According to DFT (PBE), Zr3Sc5Si8 (#5) has a mean density of states in a window of roughly ±0.4 eV centred on EF of 0.489 states/eV per atom.
According to vdW-DF2, Hf3W3C5 (#8) has a mean density of states in a window of roughly ±0.4 eV centred on EF of 0.364 states/eV per atom.
According to LAK, Cu4SnBi10 (#160) (remark: doubtful: the cell's symmetry or starting geometry may have kept it from a lower structure) has a mean density of states in a window of roughly ±0.4 eV centred on EF of 0.249 states/eV per atom.
At the DFT (LDA) level, W3MoGeSi7 (#8) (+2.4% biaxial strain parallel to (001)) shows a mean density of states in a window of roughly ±0.4 eV centred on EF of 0.177 states/eV per atom.
At the DFT (LDA) level, WGe2SiO8 (Cmm2) shows a mean density of states in a window of roughly ±0.4 eV centred on EF of 0.217 states/eV per atom.
According to DFT (PBEsol), Sr2RuSnO6 (P4/mcc) has a mean density of states in a window of roughly ±0.4 eV centred on EF of 0.341 states/eV per atom, a spin polarisation of the electronic states near the Fermi level of -49.74 %, a largest single-site spin moment (m_max) of 1.357 μ_B and a total energy with respect to the I4/m-ordered phase of -8.566 meV/atom.
According to DFT (PBE), ordered VSe0.5Te1.5 (#164) has a mean density of states in a window of roughly ±0.4 eV centred on EF of 0.516 states/eV per atom, a spin polarisation of the electronic states near the Fermi level of -19.19 % and a largest single-site spin moment (m_max) of 1.183 μ_B.
According to DFT (PBEsol), VOF (P21/c) has a mean density of states in a window of roughly ±0.4 eV centred on EF of 0.370 states/eV per atom, a spin polarisation of the electronic states near the Fermi level of 98.82 % and a largest single-site spin moment (m_max) of 1.850 μ_B.
At the DFT (LDA) level, ordered Hf0.2Ti0.8Se2 (#164) (remark: doubtful: the average over energy may be far from the value at the Fermi level itself, and can even change the other way) shows a mean density of states in a window of roughly ±0.4 eV centred on EF of 0.320 states/eV per atom.
According to DFT (PBEsol), Nb3Te4 (#176) (+1.5% biaxial strain parallel to (0001), zero out-of-plane strain) has a mean density of states in a window of roughly ±0.4 eV centred on EF of 0.441 states/eV per atom.
At the DFT (PBE) level, Si8Ge3C3Sn2 (#156) (under uniaxial strain of -1% in the [0001] direction) shows a mean density of states in a window of roughly ±0.4 eV centred on EF of 0.196 states/eV per atom, a strain energy of 1.030 meV/atom and a longitudinal stress in uniaxial tension (+) or compression (−) of -1.849 GPa.
At the SCAN level, Nb5Si3 (#140) shows a mean density of states in a window of roughly ±0.4 eV centred on EF of 0.379 states/eV per atom.
At the PBE+D3(BJ) level, TaSe2 (#205) shows a mean density of states in a window of roughly ±0.4 eV centred on EF of 0.979 states/eV per atom, a modulus of rigidity (Hill average) of 34.52 GPa, a Hill-averaged Young's modulus of 94.07 GPa, an energy difference ΔE with respect to the trigonal prismatic 2H phase of 458.8 meV/atom, a Poisson's ratio (Voigt–Reuss–Hill average) of 0.362 and a vL (polycrystal) of 4.243 km/s.
According to DFT (PBEsol), ZrCo6Ge6 (#191) (-1.5% biaxial strain parallel to (0001)) has a mean density of states in a window of roughly ±0.4 eV centred on EF of 0.755 states/eV per atom.
According to GFN1-xTB (tight binding), Nb2Mo2S3Se5 (#156) has a mean density of states in a window of roughly ±0.4 eV centred on EF of 0.548 states/eV per atom.
According to DFT (PBEsol), Nb6CN5 (C2/m) (remark: doubtful: the cells may differ in a second way, such as a distortion that only some of them made, so their differences needn't come from the stated change) has a mean density of states in a window of roughly ±0.4 eV centred on EF of 0.383 states/eV per atom.
According to rVV10, WTi3Se5TeS2 (#156) ([1-100]–[0001] shear strain: +3%) has a mean density of states in a window of roughly ±0.4 eV centred on EF of 0.400 states/eV per atom.
At the DFT (PBEsol) level, HfSn3S8 (#65) (at 1.5 GPa) shows a mean density of states in a window of roughly ±0.4 eV centred on EF of 0.428 states/eV per atom.
According to DFT (LDA), Pt2NiAg2Cu7 (#25) (+2% biaxial strain parallel to (001), zero out-of-plane strain) has a mean density of states in a window of roughly ±0.4 eV centred on EF of 0.474 states/eV per atom and an average of the two in-plane principal stresses (tension taken as positive) of 7.446 GPa.
According to DFT (PBEsol), Mn3Co6Ga2Si (#139) (+1% biaxial strain parallel to (001)) has a mean density of states in a window of roughly ±0.4 eV centred on EF of 0.502 states/eV per atom, a spin polarisation of the electronic states near the Fermi level of 66.22 %, a largest single-site spin moment (m_max) of 2.810 μ_B, a strain energy of 1.777 meV/atom and an average of the two in-plane principal stresses (tension taken as positive) of 2.500 GPa.
At the DFT (PBE) level, WTaAl10 (#149) (remark: doubtful) shows a mean density of states in a window of roughly ±0.4 eV centred on EF of 0.279 states/eV per atom.
According to DFT (LDA), Ni2Si (#62) has a mean density of states in a window of roughly ±0.4 eV centred on EF of 0.410 states/eV per atom.
In experiments on BaMn2As2 (tetragonal ThCr2Si2-type, I4/mmm), the ordered moment is 3.88 μB (for Mn, 10 K, neutron powder diffraction). At the AM05 level, BaMn2As2 (#139) (↑↓↑↓ spin stacking of (100) planes) shows a mean density of states in a window of roughly ±0.4 eV centred on EF of 0.360 states/eV per atom and a largest single-site spin moment (m_max) of 3.616 μ_B.
Experimentally, YCo4B (P6/mmm) has an ordered moment of 0.6 μB (powder, for Co, neutron diffraction). At the DFT (r2SCAN) level, YCo4B (P6/mmm) (spins ferromagnetic) shows a mean density of states in a window of roughly ±0.4 eV centred on EF of 0.897 states/eV per atom, a spin polarisation of the electronic states near the Fermi level of -57.33 % and a largest single-site spin moment (m_max) of 1.919 μ_B.